DFT results

Compound	Space group	Case	Theory	Remark	Result	experiment
RbMgCl3	P63/mmc	-	a hybrid's calculation of manganese's light (HSE06 ΔSCF on r2SCAN+U's structure, scaled to measurement)	-	emission energy Eem of Mn²⁺ 1.983 eV	-
Y3ScO6	#206	Cr_Y	the study of a defect (r2SCAN, along one configuration coordinate)	-	full width at half maximum of the defect emission at 300 K 0.76 eV; defect electron-phonon coupling strength (Huang-Rhys S) 20.6	-
Ti3PdAl4	#123	-	r2SCAN meta-GGA	-	calculated band gap 0.00 eV	-
Cu2MgSiS4	#121	-	HSE06 hybrid DFT	-	calculated band gap 3.02 eV	Cu2MgSiS4 (orthorhombic, Pmn21): band gap = 3.2 eV
Gd3Sc2Al3O12	#1	-	r2SCAN meta-GGA	the magnetic order is undecided	net magnetization 0.35 Bohr magnetons per atom	-
MnCo5	#189	-	r2SCAN meta-GGA	-	mass per unit volume 8.60 g/cc; formation energy ΔEcp relative to the most competing phases 160 meV atom⁻¹; E_coh per atom 4.39 eV atom⁻¹; DOS at EF 0.71 per eV per atom	-
CsSbSe2	#14	-	HSE06 hybrid DFT	-	calculated Eg (direct) 2.19 eV; bandgap calculated with spin–orbit coupling (SOC) 1.89 eV	-
LuAgSb2	#129	(1 0 3) surface plane	r2SCAN meta-GGA	-	specific surface energy 0.68 J/m²	-
Y4IrIn	F-43m	-	r2SCAN meta-GGA	-	mean atomic volume 26.7 Å³ per atom	-
Ta3C2	#166	(01-18) surface plane	r2SCAN meta-GGA	-	work function 3.57 eV	-
pyrite-type MgTe2	-	V_Mg[0], under magnesium-rich conditions	r2SCAN meta-GGA	-	ΔEf 3.64 eV	-
antiperovskite La3InC	-	-	r2SCAN meta-GGA	-	E_f -0.46 eV atom⁻¹	-
SrNb2O6	#55	-	r2SCAN meta-GGA	-	mean atomic volume 13.4 Å³ per atom	SrNb2O6 (P21/c): volume = 13.18 Å³/atom (diffraction)
Zn2SiTe4	I-42m	neutral Zn vacancy	r2SCAN meta-GGA	-	change in net spin moment caused by a single vacancy 1.98 Bohr magnetons	-
BaGe4O9	C2	-	r2SCAN meta-GGA	-	mean atomic volume 13.0 Å³ per atom	BaGe4O9 (P3): volume = 13.17 Å³/atom (diffraction)
LaPd4As2	#136	-	RPBE	−0.50 eV on another face	energy of oxygen adsorption with the revised Perdew–Burke–Ernzerhof (RPBE) functional 0.04 eV	-
NaNdO2	#166	(10-17) surface plane	r2SCAN meta-GGA	-	specific surface energy 0.75 J/m²	-
Y2Al3	#43	-	r2SCAN meta-GGA	-	mean energy for a set of vacant lattice sites 1.57 eV	-
Cu2GeSeS2	#36	-	derived from HSE06, and from the study of doping limits (r2SCAN, against HSE06's band edges)	-	energy span from the hole-doping limit to the electron-doping limit 1.33 eV	-
Ir3Si2	#164	(11-20) surface plane	DFT-LDA	-	work function 5.40 eV	-
CdBe2Se3	Fdd2	Sb on Se's site	r2SCAN, against HSE06's band edges	-	acceptor level above the VBM 1.38 eV; depth of the defect's deepest level from the nearer band edge 1.38 eV	-
Ca2Pd2Al	#15	-	r2SCAN+rVV10	-	mean atomic volume 21.4 Å³ per atom	-
Fe5Al3	#229	(2 1 1) surface plane	r2SCAN meta-GGA	perhaps lowered by a distortion	specific surface energy 2.01 J/m²	-
Y18Cu6SnSi5S42	R3	-	r2SCANh	-	calculated band gap 2.78 eV	-